[r2SCAN+D3(BJ)] rhombohedral BSe in R-3m, No. 166, (0001) plane strained biaxially by +2%: a = 3.316 Å, crystal density = 4.460 g/cc, mean nearest-neighbour distance = 1.898 Å, shortest Se–neighbor distance in the first coordination shell = 2.118 Å, maximum first-shell bond length around selenium = 2.118 Å
[r2SCAN+rVV10] orthorhombic Cu2ZnTiS2Se2 in Fmm2, No. 42: mean atomic volume = 20.0 Å^3/atom
[GFN1-xTB (tight binding)] wurtzite GaAs in P63mc, -3% biaxial strain in the (11-20) plane (remark: without LO-TO splitting): highest-frequency Γ mode without LO–TO splitting = 236 cm^-1 [experiment: GaAs (P63mc): highest zone-centre phonon 267 cm⁻¹ (nanostructure, Raman scattering at room temperature)]
[HSE06+D3(BJ)] Al4S4TeSe in Cm: mean atomic volume = 21.0 Å^3/atom
[PET-OMat-S+D3(BJ) (machine-learned potential)] In3GaTe2Se2 in Cm: mean atomic volume = 31.3 Å^3/atom
[AK13] rhombohedral Lu2BiPO6 in R3m, No. 160: average ε_∞ = 3.280, long-wavelength index of refraction (isotropic average) = 1.811, optical birefringence (extraordinary minus ordinary) = -0.051
[GAM] monoclinic BaCaNi in P2_1/m, No. 11, uniaxial [100] strain of +1%: strain energy = 0.120 meV atom⁻¹, uniaxial normal stress (compression negative) = 0.200 GPa
[PET-OMat-S (machine-learned potential)] rhombohedral KYIn2Br6 in R3, No. 146 (remark: without LO-TO splitting): highest-frequency Γ mode without LO–TO splitting = 171 cm^-1